How well do first-principles methods describe Co2Si(P2O7)2 (C2/c)?

Volume: calculated: r2SCAN+U 11.94 Å³/atom | measured: 11.89 Å³/atom (293 K, diffraction)